Formula  Space group  System  measured  Method  Theoretical lowest direct bandgap [eV]
gamma-GaSe  R3m  sheet, 4 layers  GaSe (R3m): band gap = 2.3 eV (film, doped, 3 layers, 77 K, Scanning tunnelling spectroscopy)  HSE06@PBE  1.787
In4GaAs4Sb  R3m  (11-20) surface, 6.5 Å film  -  DFT (PBEsol)  0.555
(001) GaCl₂ surface  Pnna, orthorhombic  14.2 Å film  -  DFT (PBEsol)  3.574
ZnGeBr₆  R3, rhombohedral  ultrathin sheet, 1 layer  -  HSE06@PBE  2.493
(0001) beta-Ge₃N₄ surface  P6₃/m, hexagonal  6.2 Å film  -  DFT (PBEsol)  1.157
CdSe  -  (110)-cut slab, about 8 Å thick, with S for the outermost Se  -  DFT (PBEsol)  0.358
(112̄0) GaInPSb surface  R3m, rhombohedral  8.4 Å film  -  DFT (PBEsol)  0.949
ordered Cd₀.₅Zn₀.₅Cl₂  C2/m, monoclinic  ultrathin sheet, 2 layers  -  DFT-LDA  3.591
InGaSe2  P63mc  -  -  r²SCAN+D3(BJ)  0.827
Mg3SSeTe  P3m1  (11-20) surface, 4.2 Å film  -  HSE06@PBE  3.901
(001) TaLuO₄ surface  P2/c, monoclinic  5.2 Å film  -  DFT (PBE)  3.206
NaCuO2  C2/m  (100) surface, 8.6 Å film  -  DFT (PBE)  0.784
alpha-GeSe  Pnma, orthorhombic  -  smallest direct gap = 1.15 eV (single crystal, room-temperature absorption)  RPBE  0.921
Cd₃SSeTe  Imm2, orthorhombic  -  -  PBE0@PBE  1.815
ordered GaP₀.₅As₀.₅  P3m1, trigonal  -  GaP0.5As0.5 (alloy, F-43m): smallest direct gap = 2.04 eV (polycrystal, 1e+17 carriers per cm³, 300 K, electroreflectance)  HSE06@PBE  1.615
(0001) alpha-quartz SiO₂ surface  P3₁21, trigonal  5.5 Å film  bulk SiO2 (P42/mnm): optical gap = 8.75 eV (single crystal, 290 K, optical absorption threshold)  LAK  4.186
(112̄0) rhombohedral LaOF surface  R3̄m, rhombohedral  6.0 Å film  -  WC  4.002
rock-salt CdS  Fm-3m  (001) surface, 10.8 Å film  bulk CdS (hexagonal, P63mc): band gap = 2.42 eV  hybrid DFT (HSE06)  2.630
(100) TiGeO₄ surface  Imm2, orthorhombic  7.4 Å film  -  DFT (PBEsol)  3.723
NbN  I4₁md, tetragonal  -  -  hybrid DFT (HSE06)  1.208
(110) ReMoS₂Te₂ surface  Imm2, orthorhombic  10.0 Å film  -  DFT (PBE)  0.329
Al₂GaYN₄  C2/m, monoclinic  -  -  hybrid DFT (HSE06)  3.067
(112̄0) Hg₂Cd₂S₃Se surface  P3m1, trigonal  6.4 Å film  -  DFT (PBE)  1.574
In3AlGa2P3As3  P31m  (10-10) surface, 12.3 Å film  -  HSE06@PBE  1.600